Sc3ZnAl2 (P4/mmm), +3% biaxial strain in the (110) plane
functional: HSE06
remark: without LO-TO splitting
highest zone-center phonon: 274 cm-1

Ti2Ru3In (#123)
functional: HSE06
remark: without LO-TO splitting
highest zone-center phonon: 361 cm-1

Ti2PdSi2 (#71)
functional: PBEsol
remark: without LO-TO splitting
highest zone-center phonon: 508 cm-1

InAl5AsSb5 (#156), +3% biaxial strain in (11-20), no Poisson relaxation
functional: PBEsol
remark: without LO-TO splitting
highest zone-center phonon: 328 cm-1

V2ZrTiN4 (#65)
functional: PET-MAD-S 1.6 (machine-learned potential)
remark: not the ground state; without LO-TO splitting
highest zone-center phonon: 657 cm-1

AgInSn (I4mm)
functional: PBEsol
remark: without LO-TO splitting
highest zone-center phonon: 112 cm-1

MoP (molybdenum phosphide) (#63)
functional: LDA
remark: without LO-TO splitting
highest zone-center phonon: 449 cm-1
experimental value: MoP (P-6m2): highest zone-centre phonon = 409 cm⁻¹ (single crystal, Raman at room temperature)

AgTlSTe (#24)
functional: MACE-MPA-0 (machine-learned potential)
remark: without LO-TO splitting
highest zone-center phonon: 214 cm-1

LaZnPO (#166)
functional: PBEsol
remark: without LO-TO splitting
highest zone-center phonon: 412 cm-1

chalcopyrite copper gallium telluride, uniaxial ε_[100] = +3%, ε_⊥ = 0
functional: r2SCAN
remark: without LO-TO splitting
highest zone-center phonon: 197 cm-1

CuF3 (copper(III) fluoride) (#182)
functional: MACE-MPA-0 (machine-learned potential)
remark: without LO-TO splitting
highest zone-center phonon: 415 cm-1

Cu3NCl2I (#6)
functional: MACE-MPA-0 (machine-learned potential)
remark: without LO-TO splitting
highest zone-center phonon: 560 cm-1

Ba2Sr2AsSbBr2 (#10)
functional: PBEsol
remark: without LO-TO splitting
highest zone-center phonon: 143 cm-1

K2LuTlI6 (#146)
functional: PBEsol
remark: without LO-TO splitting
highest zone-center phonon: 123 cm-1

Li2Na2HfTe4 (C222)
functional: HISS
remark: without LO-TO splitting
highest zone-center phonon: 470 cm-1

K2CoF2Br2 (#12), +1% equibiaxial strain in (001)
functional: r2SCAN
remark: without LO-TO splitting
highest zone-center phonon: 471 cm-1